Calculated properties

Compound  Symmetry  Case  Functional  Remark  ΔE$_f$ [eV/atom]  measured
CuAgAl$_2$S$_3$Te  No. 8  -  MS2  doubtful: it includes the strain energy of another functional's geometry  -0.65  -
VCo$_3$  No. 139  -  RPA@PBEsol  doubtful: it includes the strain energy of another functional's geometry  -0.04  -
VPtSe3Te  Cm  -  OFR2  doubtful: it includes the strain energy of another functional's geometry  -0.53  -
LaAu$_2$ZnSb  No. 129  -  mBEEF  doubtful: it includes the strain energy of another functional's geometry  -0.75  -
MgSb$_2$O$_6$  No. 162  -  HSE06 hybrid DFT  -  -1.77  MgSb2O6 (bystromite (tetragonal), P42/mnm): formation enthalpy = -1743 kJ/mol (powder, 298.15 K, high-temperature oxide melt solution calorimetry)
Lu$_3$Ru$_2$Zn$_4$  No. 12  -  DFT-LDA  doubtful: it includes the strain energy of another functional's geometry  -0.31  -
YNiCu  No. 51  -  TM  -  -0.22  -
Li$_3$AgLu$_4$Te$_8$  No. 164  -  optPBE-vdW  -  -1.18  -
GaSb$_2$Se  No. 12  initially C2/m  SevenNet-l3i5 (machine-learned potential)  -  -0.22  -
MgHf$_4$N$_5$  No. 71  -  r2SCAN meta-GGA  doubtful: two programs disagree under PBEsol  -1.82  -
P$_4$SiSe$_8$  No. 216  -  HSE06 hybrid DFT  doubtful: it includes the strain energy of another functional's geometry  0.01  -
K$_2$BaMnV$_2$O$_8$  No. 164  -  DFT (PBEsol)  -  -2.43  -